{"compound": "tetragonal strontium iron niobate", "space_group": "P4/mmm", "method": "DFT-LDA", "remark": "not the ground state", "total magnetic moment per atom [μB per atom]": 0.33}
{"compound": "CoPt2NiSi4", "space_group": "Pm", "method": "DFT (PBEsol)", "remark": "doubtful: it includes the strain energy of another functional's geometry", "heat of formation [eV/atom]": -0.68}
{"compound": "Ge2MoCrTe6", "system": "2D form", "method": "r2SCAN meta-GGA", "total magnetic moment per atom [μB per atom]": 0.60}
{"compound": "tetragonal Hf2Au", "space_group": "I4/mmm", "method": "DFT (PBEsol)", "atomic volume [A^3/atom]": 19.7, "experimental value": "volume = 20.19 Å³/atom (diffraction)"}